First-principles data

Calculations on MgHfIrZn (space group F-43m) with PET-OMAD-S (machine-learned potential) yield a longitudinal speed of sound in a polycrystal of 4.126 km/s, a transverse speed of sound in a polycrystal of 1.978 km/s and an elastic Debye temperature of 261.5 K. With DFT-r2SCAN, we obtain for HfZr₃N₄ (space group Pmmm, orthorhombic) an elastic Debye temperature of 621.8 K. With PET-OMAD-S (machine-learned potential), we obtain for La₂Zr₂O₇ (space group C2/m, monoclinic) a bulk modulus of 98 GPa. As measured, La2Zr2O7 (Fd-3m) has a bulk modulus of 168 GPa (powder, synchrotron XRD in a diamond anvil cell). With DFT-PBEsol, we obtain for Zr2N2O (space group I4/mmm) a formation energy of -2.23 eV/atom. With HSEsol, we obtain for MgCdZnSe3 (space group R3m) a lowest optical phonon at the zone centre (negative if imaginary) of 36.77 cm⁻¹. With WC, we obtain for PdNiSn₄ (space group P4/mmm, tetragonal) (lattice fixed to that of PdAuSn₄) a density of states within about 0.2 eV of the Fermi level of 0.514 states/eV per atom. Calculations on Li5BrI4 (space group I4/mmm) with DFT-r2SCAN yield a lowest optical phonon at the zone centre (negative if imaginary) of -105.8 cm⁻¹, a mean electronic relative permittivity of 3.674, a long-wavelength refractive index (mean over directions) of 1.917 and a birefringence (extraordinary less ordinary index) of -0.010. Calculations on MgGeN₂ (space group R3m, rhombohedral) (-0.5% axial strain in the [0001] direction) with DFT-r2SCAN yield a lattice constant a of 3.201 Å, a lattice constant c of 16.07 Å, a density of 4.363 g/cm³, a mean distance to the nearest neighbour of 1.872 Å, a shortest distance from Ge to its first shell of neighbours of 1.755 Å and a longest distance from Ge to its first shell of neighbours of 1.755 Å. As measured, unstrained MgGeN2 (Pna21) has a density of 4.41 g/cm³ (X-ray density, X-ray powder diffraction). With MACE-MPA-0 (machine-learned potential), we obtain for Ti₃VCN (space group Imm2, orthorhombic) a lowest optical phonon at the zone centre (negative if imaginary) of 107.3 cm⁻¹. Calculations on ScSnSbTe₄ (space group R3m, rhombohedral) (+2% axial strain in the [0001] direction) with r2SCAN+rVV10 yield a mean transverse strain of -0.398 %. Calculations on TiCoIrAl (space group Pmmm) with DFT-r2SCAN yield a net magnetic moment of 0.25 μB/atom. Calculations on Ti₂CSi (space group P6₃/mmc, hexagonal) (biaxially strained by +0.5% in the (0001) plane) with DFT-PBEsol yield an energy relative to the unstrained cell of 0.680 meV/atom and a mean in-plane stress, positive in tension of 1.655 GPa. Calculations on CuSiO₃ (space group Pmma, orthorhombic) (-1.5% axial strain in the [010] direction) with HSE06+D3(BJ) (remark: not the ground state; without LO-TO splitting) yield a highest zone-center phonon frequency of 1121 cm-1. With DFT (LDA), we obtain for ScInS₂ (space group R-3m, rhombohedral) a formation energy of -1.44 eV/atom. With PET-OMAD-S (machine-learned potential), we obtain for RbSnBr₃ (space group R-3c, rhombohedral) a volume of 36.7 Å³/atom. With DFT-r2SCAN, we obtain for RuPdSi2 (space group Fm-3m) (on the lattice of RuPdGa2) a density of states within about 0.2 eV of the Fermi level of 0.903 states/eV per atom, a mean Fermi velocity of 3.920 10⁵ m/s, a Drude plasma energy (mean over directions) of 6.662 eV and a resistivity times mean free path, ρλ (mean over directions) of 6.955 10⁻¹⁶ Ω m².